[PBE] CdZn5O6 (space group Pmm2), +0.8% biaxial strain in the (001) plane: calculated smallest valence-to-conduction band gap at the same k-point = 0.343 eV
[RPBE] In2GaAlN4 (space group Cm): calculated smallest valence-to-conduction band gap at the same k-point = 0.616 eV
[PBE] Al3As2Sb (space group Pm): calculated smallest valence-to-conduction band gap at the same k-point = 0.898 eV
[PBEsol] Cd2SSe (space group P3m1): calculated smallest valence-to-conduction band gap at the same k-point = 0.565 eV
[HSE06@PBE] ZrHf2O6 (space group P-3m1): calculated smallest valence-to-conduction band gap at the same k-point = 5.570 eV
[HSE06@PBE] KSbSe2 (space group P2/c): calculated smallest valence-to-conduction band gap at the same k-point = 1.893 eV
[PBE0] CdI2-type HfS2, -3% equibiaxial strain in (0001): calculated smallest valence-to-conduction band gap at the same k-point = 3.251 eV
[PBE] BN (space group P-6m2), +1% equibiaxial strain in (0001): calculated smallest valence-to-conduction band gap at the same k-point = 4.334 eV; vs lab value: BN (hexagonal (h-BN), P63/mmc): smallest direct gap = 6.4 eV (film, 300 K, photocurrent spectroscopy)